First-principles data

Crystal & Symmetry & Case & Theory & Remark & Result & experiment \\
\hline
Ga$_{3}$B$_{3}$N$_{5}$Sb & P3m1, #156 & - & rev-vdW-DF2 & - & theoretical band gap 0.00 eV & - \\
L10 NiFe & - & - & PBE & - & volume 11.4 Å³/atom & volume = 11.49 Å³/atom (diffraction) \\
CdZnS2 & P3m1 & +1% biaxial strain in the (0001) plane & WC & - & energy relative to the unstrained cell 1.333 meV/atom; mean in-plane stress, positive in tension 1.109 GPa & - \\
GaS & P-6m2 & - & PBE+D3(BJ) & - & density 3.951 g/cm³; mean distance to the nearest neighbour 2.341 Å; lattice constant a 3.589 Å; lattice constant c 15.34 Å; mean distance from the S site to its 3 nearest neighbours 2.341 Å & GaS (P63/mmc): density = 3.86 g/cm³ (298 K) \\
ordered Si$_{0.5}$Ge$_{2.5}$N$_{4}$ & Pm, #6 & - & PET-OMat-S (machine-learned potential) & - & volume 12.3 Å³/atom & - \\
AgCNS & P63mc & - & r2SCAN & - & theoretical band gap 2.58 eV & AgCNS (C2/c): band gap = 3.4 eV (powder, nanostructure, diffuse reflectance) \\
NbSTe & P$\bar{3}$m1, #164 & ordered, space group P3m1, 25% unlike pairs & PET-MAD-S 1.6 (machine-learned potential) & doubtful: it includes the strain energy of another functional's geometry & formation energy -0.85 eV/atom & - \\
NaBiPb$_{2}$O$_{6}$ & P4mm, #99 & - & PBE & - & formation energy -0.99 eV/atom & - \\